How well do first-principles methods describe Pr2Zn5Pb (Cmcm)?

Volume
- calculated, DFT-r2SCAN: 21.26 Å³/atom
- expt.: 21.17 Å³/atom (200 K, diffraction)